First-principles data

At the PBE level, NbTaP<sub>2</sub> (#44) (shear strain of +1.5% between the [010] and [001] directions) shows an energy difference ΔE with respect to the unstrained lattice of 1.083 meV/atom and a tangential stress of 1.466 GPa.
According to MACE-MPA-0 (machine-learned potential), Al<sub>6</sub>NbTa (#12) (ordered C2/m structure with 83% unlike-atom pairs) has an enthalpy of formation of -0.4 eV per atom.
At the PBE level, MoTiSi<sub>2</sub> (#26) shows an average volume per atom of 15 Å³ per atom.
At the PBE level, RuCo2Ag (P3m1) shows a Drude ħω_p (c-axis component) of 3.568 eV, a directionally averaged resistivity–mean free path product of 8.255 10⁻¹⁶ Ω m², an ab-plane ρ × λ of 6.577 10⁻¹⁶ Ω m² and a ρλ along the c-axis of 16.86 10⁻¹⁶ Ω m².
According to mBJ, AlInSc<sub>2</sub>N<sub>4</sub> (#119) (+1.6% isotropic strain within the (100) plane) has a calculated minimum vertical band gap of 2.586 eV.
According to PBE, Ta<sub>2</sub>HfC<sub>2</sub>Si (#164) (pressurized to 5 GPa) has a density of states within about 0.2 eV of the Fermi energy of 0.576 states/eV per atom.
According to rev-vdW-DF2, TiZrS<sub>2</sub>Se<sub>2</sub> (#164) has a density of states within about 0.2 eV of the Fermi energy of 0.167 states/eV per atom.
At the PBE level, Nb<sub>2</sub>W (#164) (-0.5% isotropic strain within the (0001) plane) (remark: without LO-TO splitting) shows a maximum zone-center phonon frequency (no LO-TO splitting) of 213 cm^-1.
According to PBE, Sn<sub>2</sub>CdMgO<sub>6</sub> (#8) (uniaxially strained by -1% along [100]) has an energy difference ΔE with respect to the unstrained lattice of 0.328 meV/atom and a stress along the uniaxial loading direction (positive for tension) of -0.643 GPa.
According to PBE0@PBE, NbLaPb<sub>2</sub>O<sub>6</sub> (#25) has a calculated minimum vertical band gap of 3.839 eV.
At the HSE06 level, Ti<sub>2</sub>LaNaO<sub>6</sub> (#225) shows a calculated VBM–CBM gap of 3.2 eV.
According to PBEsol+U, Li2CoCl4 (Cmmm) has a maximum atom-resolved spin moment of 2.701 μ_B. Experiment gives Li2CoCl4 (Cmmm) an ordered moment of 2.1 μB (for Co, 1.5 K, zero-field neutron powder diffraction).
According to HSE06@PBE, ilmenite-type NbLiO<sub>3</sub> (#148) has a calculated minimum vertical band gap of 5.869 eV. Measurements on NbLiO3 (R3c) find a smallest direct gap of 3.8 eV (single crystal, optical absorption).
At the r²SCAN+rVV10 level, Zr<sub>3</sub>GeO<sub>8</sub> (#47) shows a calculated minimum vertical band gap of 1.918 eV.
At the MACE-MPA-0 (machine-learned potential) level, Ti3C2 MXene (P63/mmc) shows an average volume per atom of 13 Å³ per atom.
At the PET-OMat-S (machine-learned potential) level, ZrCsCl<sub>3</sub> (#194) shows a softest optical mode frequency at q = 0 (negative if unstable) of -33.20 cm^-1.
At the PBEsol level, Cu2O (Pn-3m) (-0.75% biaxial strain in the (001) plane) shows a density of 6.281 g/cm^3, an average distance from each atom to its closest neighbor of 1.832 angstrom, a shortest O nearest-neighbour distance of 1.832 angstrom, a maximum first-shell O–neighbour separation r<sub>max</sub> of 1.832 angstrom and a strain component in the direction normal to (001) of 1.331 %. Experiment gives unstrained Cu2O (cuprite, Pn-3m) a density of 6.14 g/cm³ (from specific gravity).
According to PBE+U, Al<sub>2</sub>Eu<sub>3</sub>As<sub>4</sub> (#15) has an enthalpy of formation of -1.0 eV per atom.
According to LDA, SnIn (#194) (-1% isotropic strain within the (11-20) plane) (remark: doubtful) has a density of states within about 0.2 eV of the Fermi energy of 0.559 states/eV per atom and an average electron speed at the Fermi level of 10.51 10⁵ m/s.
At the PBEsol level, HfCoNiSi2 (I-4m2) shows an enthalpy of formation of -0.8 eV per atom.
According to r²SCAN, GaY<sub>3</sub>P<sub>4</sub> (#221) has a polycrystalline longitudinal sound velocity of 5.863 km s⁻¹, a S-wave velocity of the polycrystalline material of 3.307 km s⁻¹ and a Debye temperature (elastic) of 390.2 K.
At the PBE+D3(BJ) level, Sc<sub>2</sub>TeSe (#156) shows an enthalpy of formation of -1.3 eV per atom.
According to PBEsol, Mg<sub>4</sub>GeSiO<sub>8</sub> (#156) has an effective mass of electrons of 0.41 mₑ.
According to r²SCAN, δ-HfN has a density of states within about 0.2 eV of the Fermi energy of 0.298 states/eV per atom, an average electron speed at the Fermi level of 11.13 10⁵ m/s, a Voigt–Reuss–Hill shear modulus of 166.7 GPa, a Young's modulus E in the Hill approximation of 418.2 GPa, an elastic stiffness coefficient c<sub>11</sub> of 614.3 GPa and an elastic stiffness coefficient c<sub>12</sub> of 118.2 GPa. In the lab, it shows a shear modulus of 202 GPa (cubic), a Young's modulus of 530 GPa (fcc), a C11 of 679 GPa (295 K, neutron scattering) and a C12 of 119 GPa (295 K, neutron scattering).
According to WC, Al<sub>3</sub>InP<sub>4</sub> (#160) ((10-10) in-plane biaxial strain of +1.5%, no out-of-plane cell relaxation) has a calculated VBM–CBM gap of 1.0 eV.
According to vdW-DF-C09, MgSnGe2O7 (C2) (remark: without LO-TO splitting) has a maximum zone-center phonon frequency (no LO-TO splitting) of 900 cm^-1.
At the PBEsol level, a nanosheet of GeSb<sub>2</sub>STe<sub>3</sub> (uniaxial strain of +1.6% parallel to the shortest primitive vector) (remark: doubtful) shows a VBM depth below vacuum of 4.5 eV.
At the PBE level, Al<sub>2</sub>CoRh (#123) shows a net magnetization of 0.1 Bohr magnetons per atom.
At the PBEsol level, NbP2 (P6/mmm) shows an average volume per atom of 14 Å³ per atom.
According to HSE06, SnSi<sub>2</sub>Ge<sub>3</sub> (#44) (+2.4% isotropic strain within the (001) plane) (remark: doubtful: the step to a band edge, which was taken from another method's bands, may not hold here) has a calculated VBM–CBM gap of 0.6 eV.
At the PBE level, Ta<sub>3</sub>Ti<sub>2</sub>HfN<sub>6</sub> (#25) shows an average volume per atom of 11 Å³ per atom.
According to LDA, Sc<sub>7</sub>Mg (#187) (+2.4% isotropic strain within the (0001) plane) has a density of states within about 0.2 eV of the Fermi energy of 1.892 states/eV per atom, an energy difference ΔE with respect to the unstrained lattice of 9.286 meV/atom and an average of the two in-plane principal stresses (tension taken as positive) of 2.812 GPa.